Simulation summary

| Crystal | Space group | System | Theory | Result | expt. |
|---|---|---|---|---|---|
| thallium selenide TlSe | No. 225 | - | r2SCAN | electronic DOS g(EF) 0.566 per eV per atom | - |
| tetragonal SrBi₂Ta₂O₉ | - | - | r2SCAN | atomic volume 13 A^3/atom | volume = 13.85 Å³/atom (diffraction) |
| Rb2ZrAs2 | Ibam | - | r2SCAN | electronic contribution to the dielectric constant 6.02 | - |
| LiMnSb | R-3m | - | r2SCAN | CBM effective mass 1.18 m_e | - |
| thallium molybdenum oxide Tl₂MoO₄ | No. 70 | - | r2SCAN | CBM effective mass 0.57 m_e | - |
| D022 VNi₃ | No. 139 | - | r2SCAN | density 8.68 g/cm³; E_compound − E_competing phases -47 meV per atom; E_coh 4.88 eV/atom; electronic DOS g(EF) 0.55 per eV per atom | - |
| K₂AgAsCl₆ | No. 87 | - | HSE06 | calculated VBM–CBM gap 2.5 eV | - |
| TiWRe2 | Fm-3m | - | r2SCAN | room-temperature resistivity 10 μΩ-cm | - |
| 2H-LiNbS₂ | - | - | r2SCAN, quasi-harmonic to first order | mean linear thermal expansion coefficient at 300 K from r2SCAN 12.7 ×10⁻⁶ K⁻¹; r2SCAN average linear TEC in the range 300–1000 K 14.1 ×10⁻⁶ K⁻¹; Grüneisen γ (300 K, r²SCAN) 1.39 | - |
| SrCaCdBiAs | No. 36 | - | HSE06 with spin-orbit coupling | HSE06 single-axis weight of the spin polarisation at the bottom of the conduction band 95 %; CB-edge spin splitting Δc from HSE06 66 meV; HSE06+SOC band gap 0.33 eV; proportion of spin along one axis at the top of the valence band (HSE06 functional) 96 %; VBM spin splitting (HSE06) 30 meV; HSE06 Rashba coefficient αR at the CBM 1.68 eV Å | - |
| HfBr3 | P63/mcm | - | r2SCAN+rVV10 | E_f -1.5 eV/atom | - |
| rubidium gold antimonide Rb₃Au₃Sb₂ | No. 166 | - | G0W0@r2SCAN | minimum direct band gap Eg (G0W0 on r2SCAN) 2.01 eV; Eg,dir − Eg (G0W0 on r2SCAN) 0.19 eV | - |
| Li-Mg-Cd compound LiMgCd | No. 107 | - | r2SCAN | density 4.12 g/cm³; E_compound − E_competing phases 29 meV per atom; E_coh 1.63 eV/atom; electronic DOS g(EF) 0.29 per eV per atom | - |
| SnP₂Se₆ | No. 146 | - | r2SCAN+rVV10 | total magnetic moment per atom 0.0 μ_B/atom | - |
| calcium tantalum sulfide Ca₃Ta₂S₈ | No. 14 | - | r2SCAN | density 3.36 g/cm³; E_coh 5.19 eV/atom | - |
| titanium iron osmium silicide TiFeOsSi | No. 129 | temperature: 300 | Boltzmann equation in PET-OMat (on a structure that the potential relaxed and DFT didn't) | isotropic average of the lattice thermal conductivity κl at 300 K from MLP-based BTE calculations 17.39 W/mK | - |
| ZrVO₃(PO₄) | No. 14 | - | r2SCAN | total magnetic moment per atom 0.0 μ_B/atom | - |
| HfCu | P4/nmm | - | phonons alone in r2SCAN, at 300 K | electron λ_mfp (300 K, r2SCAN) 6.9 nm | - |
| copper tin antimonide Cu₅SnSb₃ | No. 44 | - | r2SCAN+rVV10 | energy width of the hyperbolic regime 0.00 eV; CIELAB chroma C*ab 10; CIELAB L* 89; a* (CIE 1976 L*a*b*) -2; b* 9; lowest principal plasma energy 5.42 eV | - |
| CsNO3 | Pmmn | - | G0W0@r2SCAN (with r2SCAN's spin-orbit coupling added) | calculated smallest direct gap from G0W0 with spin-orbit coupling 7.24 eV; lowest direct bandgap relative to the fundamental bandgap (one-shot GW with spin-orbit interaction) 0.00 eV | - |
| LiSO3F | C2/m | - | r2SCAN | electronic contribution to the dielectric constant 2.12 | - |
| zirconium nickel boride ZrNiB₂ | No. 62 | - | r2SCAN | atomic volume 10 A^3/atom | - |
| lanthanum oxide LaO | No. 129 | - | phonons alone in r2SCAN, at 300 K | electron λ_mfp (300 K, r2SCAN) 9.4 nm | - |
| potassium chloride KCl₃ | No. 61 | - | r2SCAN+rVV10 | E_f -1.3 eV/atom | - |
| ThMn₂SiAs₄ | No. 121 | - | r2SCAN | maximum local magnetic moment 4.08 μB; saturation magnetization 0.00 T; E(lowest non-FM order) − E(FM) -93 meV per magnetic atom | - |
| W-Al compound WAl₅ | No. 182 | - | r2SCAN | atomic volume 15 A^3/atom | - |
| Ti3C2 | Immm | - | PBEsol | atomic volume 12 A^3/atom | - |
| Li₁₃(PNO₃)(PO₄)₃ | No. 6 | gap: G0W0 | G0W0@r2SCAN | calculated minimum direct G0W0 band gap without excitonic effects 7.36 eV | - |
| NaYRuH6 | F-43m | - | r2SCAN | atomic volume 10 A^3/atom | - |
| Pb3I2Cl4 | R-3m | - | DD-r2SCANH with spin-orbit coupling | bandgap difference (lowest direct − fundamental, DD-r2SCANH) 0.00 eV | - |
| tetragonal NaBH₄ | No. 137 | - | r2SCAN+rVV10 | E_f -0.4 eV/atom | NaBH4 (Fm-3m): formation enthalpy = -191.84 kJ/mol, or -0.33138 eV/atom (single crystal, 298.15 K, solution calorimetry) |
| LaB6 | Pm-3m | element: La | PBEsol, harmonic | softest optical mode frequency at q = 0 in GGA-PBEsol (negative if unstable) 186 1/cm; PBEsol maximum zone-center phonon frequency without the nonanalytic term 1287 1/cm; PBEsol frequency of the softest cell-doubling mode (negative values denote imaginary modes) 97 1/cm; most negative imaginary-mode wavenumber calculated with the PBEsol functional (0 if none) 0 1/cm; maximum phonon frequency (PBEsol) 1287 1/cm; ⟨ωph⟩ from PBEsol 602 1/cm | highest zone-centre phonon = 1242 cm⁻¹ (A1g mode, Raman) |